Task: estimate the HSE06+D3(BJ) result for Sc4Se3SCl4 (space group Fmm2, #42) (+1% biaxial strain parallel to (001)) (remark: without LO-TO splitting).
Answer: highest zone-center phonon 337 cm-1

Q: What does DFT (PBEsol) give for LiYSSe (space group R3m, #160) (remark: without LO-TO splitting)?
A: The highest zone-center phonon is 292 cm-1.

Q: What does PET-OMat-S (machine-learned potential) give for Ba2Te2SeS (space group P1) (+2.4% biaxial strain in the (001) plane) (remark: without LO-TO splitting)?
A: The highest zone-center phonon is 299 cm-1.

Task: estimate the DFT (PBEsol) result for RbNa4CuO2Se (space group P4/mmm, #123) (at the lattice parameters of KNa4CuO2Se) (remark: without LO-TO splitting).
Answer: highest zone-center phonon 692 cm-1

Task: estimate the DFT (r2SCAN) result for SiC (space group I212121) (-0.5% biaxial strain in the (001) plane) (remark: without LO-TO splitting).
Answer: highest zone-center phonon 844 cm-1
Measurements on unstrained SiC (3-layer polytype, F-43m) find a highest zone-centre phonon of 795 cm⁻¹ (Raman).

Task: estimate the MACE-MPA-0 (machine-learned potential) result for LaPtGe3 (space group I4mm, #107) (+1.5% axial strain in the [001] direction) (remark: without LO-TO splitting).
Answer: highest zone-center phonon 212 cm-1

Task: estimate the DFT (PBEsol) result for Pd7Fe (space group Fm-3m, #225) (remark: without LO-TO splitting).
Answer: highest zone-center phonon 247 cm-1

Q: What does GFN1-xTB (tight binding) give for Bi3InSe6 (space group R3m, #160) (remark: without LO-TO splitting)?
A: The highest zone-center phonon is 233 cm-1.

Task: estimate the optPBE-vdW result for FeRh3Al2 (space group P4/mmm, #123) (remark: without LO-TO splitting).
Answer: highest zone-center phonon 363 cm-1

Q: What does DFT (PBEsol) give for Ga2Al3N5 (space group Imm2) (remark: without LO-TO splitting)?
A: The highest zone-center phonon is 764 cm-1.

Q: What does HSEsol give for Li2GaVO4 (space group I-4, #82) (remark: without LO-TO splitting)?
A: The highest zone-center phonon is 718 cm-1.

Task: estimate the DFT (r2SCAN) result for germanium ditelluride (space group P3121, #152) (remark: without LO-TO splitting).
Answer: highest zone-center phonon 227 cm-1

Q: What does SevenNet-l3i5 (machine-learned potential) give for Ag8Al (space group I4/mmm, #139) (+1.5% biaxial strain parallel to (110)) (remark: without LO-TO splitting)?
A: The highest zone-center phonon is 169 cm-1.

Task: estimate the DFT (PBEsol) result for bixbyite indium(III) oxide (space group Ia-3, #206) (remark: without LO-TO splitting).
Answer: highest zone-center phonon 598 cm-1
Experimentally, it has a highest zone-centre phonon of 636 cm⁻¹ (at 10 K, by Raman spectroscopy, on a single crystal).

Task: estimate the DFT (PBEsol) result for TlSeS (space group P21/c, #14) (remark: without LO-TO splitting).
Answer: highest zone-center phonon 304 cm-1

Task: estimate the DFT (r2SCAN) result for YTi2N3 (space group I4/mmm) (at 3 GPa) (remark: without LO-TO splitting).
Answer: highest zone-center phonon 617 cm-1